With rev-vdW-DF2, we obtain for a sheet of 2H-VTe2 (1-layer) an EA of 5.13 eV.
With GGA-PBEsol, we obtain for a sheet of WSeS (remark: doubtful) an EA of 3.47 eV.
Calculations on a (110)-oriented surface of antifluorite Mg2Si (8.9 Å thick layer) with GGA-PBEsol yield an EA of 3.36 eV.
With GGA-PBE, we obtain for a (11-20)-oriented surface of hexagonal-diamond Ge [P6_3/mmc] (hydrogen-terminated film, 4.1 Å thick) an EA of 2.74 eV.
With HSE06@PBE, we obtain for a sheet of beta-GaSe (3 ML) an EA of 3.58 eV. When GaSe (phase not stated) is measured, the electron affinity is 3.35 eV.
With GGA-PBEsol, we obtain for the (100) surface of SiGe [I-4m2] (5.9 Å film, hydrogen-capped) an EA of 3.35 eV.
Calculations on the (11-20) surface of Zn2SSe [P3m1] (9.9 Å film) with DFT-LDA yield an EA of 3.66 eV.
Calculations on a (111)-oriented surface of Cs2SeBr6 [Fm-3m] (6.2 Å thick layer) with DFT-LDA yield an EA of 4.35 eV.
With GGA-PBE, we obtain for the (11-20) surface of MgZn2O3 [P3m1] (9.8 Å film) an EA of 4.04 eV.
Calculations on a (100)-oriented surface of Nb2O5 [Pmmn] (9.5 Å thick layer) with PBE0@PBE yield an EA of 3.14 eV. As measured, Nb2O5 (phase not stated) has an electron affinity of 4.25 eV.
Calculations on a sheet of Sb3Ga3Se6TeS2 with PBE+D3(BJ) (remark: doubtful) yield an EA of 4.47 eV.
With GGA-PBEsol, we obtain for a (11-20)-oriented surface of Al2GaPAs2 [P3m1] (5.9 Å thick layer) an EA of 5.09 eV.
With PBE0@PBE, we obtain for a sheet of Al3Se2S an EA of 3.39 eV.
Calculations on a (100)-oriented surface of ordered Ga0.8Al0.2As [Imm2] (8.1 Å thick layer) with GGA-PBE yield an EA of 3.94 eV.
With GGA-PBEsol, we obtain for a sheet of ZrHf2S6 [C2/m] (2 ML) an EA of 5.34 eV.
With LAK, we obtain for a sheet of Sb2SeTe2 (at an in-plane biaxial strain of +0.75%) (remark: doubtful) an EA of 4.54 eV.
With DFT-LDA, we obtain for a sheet of BiSbTe3 [P2_1/m] (2 ML) an EA of 4.65 eV.
With GGA-PBE, we obtain for a (100)-oriented surface of ordered Hf0.5Zr0.5O2 [Pmmn] (8.9 Å thick layer) an EA of 1.99 eV.
With r2SCAN+rVV10, we obtain for a sheet of CdI2 [R3m] (2 ML) an EA of 3.87 eV.
Calculations on a sheet of As4S3Se3 [Cm] (1 layer) with PBE+D3(BJ) (remark: doubtful) yield an EA of 4.19 eV.
Calculations on the (100) surface of Al2SeS [Pmn21] (5.6 Å film) with r²SCAN yield an EA of 4.32 eV.
With r²SCAN, we obtain for I substituting for S (next to 1 Pt and 2 Zr) in a sheet of PtZrS2Se2 (doped with 12.5% iodine) (remark: doubtful) an EA of 5.29 eV.
With HSE06@PBE, we obtain for a (111)-oriented surface of PdK2Cl6 [Fm-3m] (23.0 Å thick layer) an EA of 5.44 eV.
With PBE+D3(BJ), we obtain for a sheet of Sn3S4Se2 [C2/m] (1-layer) an EA of 5.17 eV.
Calculations on a (110)-oriented surface of zinc-blende CdS (6.3 Å thick layer) with DFT-LDA yield an EA of 4.52 eV. Measurements on CdS (P63mc) find an electron affinity of 4.8 eV (single crystal, photoemission).
With GGA-PBEsol, we obtain for a (11-20)-oriented surface of ordered Mg0.4Cd0.6Te [R3m] (6.9 Å thick layer) an EA of 3.61 eV.
With DFT-LDA, we obtain for a sheet of Pt3SnS2Se6 (remark: doubtful) an EA of 4.92 eV.
With GGA-PBE, we obtain for a (11-20)-oriented surface of AlGaAsSb [P3m1] (6.3 Å thick layer) an EA of 4.59 eV.
Calculations on a sheet of HgCd2Cl6 [C2/m] (1-layer) with PBE+D3(BJ) yield an EA of 4.80 eV.
Calculations on a sheet of CuI [P3m1] (2 ML) with PBE+D3(BJ) yield an EA of 2.90 eV. In the lab, CuI (F-43m) shows an electron affinity of 3 eV.
Calculations on a sheet of CdMnBr4 with GGA-PBEsol yield an EA of 4.42 eV.
Calculations on a sheet of Ga2SeS with GGA-PBE (remark: doubtful) yield an EA of 3.89 eV.